DFT results

crystal & symmetry & system & method & result & observed \\
\hline
Ni$_2$PdPtSi$_4$ & #6 & - & GGA-PBE & lattice constant a 5.408 Å; lattice constant b 3.449 Å; lattice constant c 5.876 Å; density 8.050 g/cm³; mean distance to the nearest neighbour 2.342 Å; β of the conventional cell 90.06 ° & - \\
GeO$_8$Si$_3$ & #47 & -1.5% uniaxial deformation along [001], cell otherwise fixed & rigid-ion Morse (force field) & energy relative to the unstrained cell 3.257 meV/atom; uniaxial stress, positive in tension -8.291 GPa & - \\
KOs$_2$S$_6$ & #227 & - & PET-OMat-S (machine-learned potential) & energy of formation -0.11 eV per atom & - \\
MoSe$_4$Ta & - & free-standing 2D crystal & GGA-PBEsol & work function 5.46 eV & - \\
BiLi$_2$NbO$_6$ & #146 & uniaxial strain ε = +1.5% along [0001] & GGA-PBEsol & lattice constant a 5.199 Å; lattice constant c 14.22 Å; density 6.164 g/cm³; mean distance to the nearest neighbour 1.971 Å; shortest distance from O to its first shell of neighbours 1.928 Å; longest distance from O to its first shell of neighbours 2.354 Å & - \\
hcp Y & P63/mmc & - & GGA-PBE & volume 32.7 Å³ per atom & volume 33.01 Å³/atom (diffraction) \\
MoS$_2$Se$_6$W$_3$ & - & free-standing 2D crystal, under an in-plane biaxial strain of +3% & LAK & energy relative to the unstrained cell 25.69 meV/atom; mean in-plane stress, positive in tension 4.137 N/m & - \\
BST50 & #25 & P = 6 GPa & GGA-PBEsol & lattice constant a 3.894 Å; lattice constant b 7.784 Å; lattice constant c 3.896 Å; density 5.859 g/cm³; mean distance to the nearest neighbour 2.087 Å; shortest distance from Ba to its first shell of neighbours 2.742 Å & - \\
AlN$_5$Sc$_4$ & #166 & under biaxial strain of -2.4% in the (0001) plane & GGA-PBE & computed band gap 0.15 eV & - \\
MoVS4 & P-6m2 & -0.8% biaxial strain in the (0001) plane & PBE+D3(BJ) & net moment 0.12 μB per atom & - \\
h-boron nitride & #194 & - & HSE06@PBE & computed smallest direct gap 4.820 eV & BN (hexagonal layered, P63/mmc): smallest direct gap 6.36 eV (film, 300 K, photocurrent excitation spectroscopy) \\
tetragonal BaCaTi2O6 & P4/mmm, #123 & +0.5% equibiaxial strain in (001) & GGA-PBEsol & lattice constant a 3.928 Å; lattice constant c 7.777 Å; density 5.109 g/cm³; mean distance to the nearest neighbour 2.099 Å; shortest distance from Ti to its first shell of neighbours 1.887 Å; longest distance from Ti to its first shell of neighbours 2.002 Å & - \\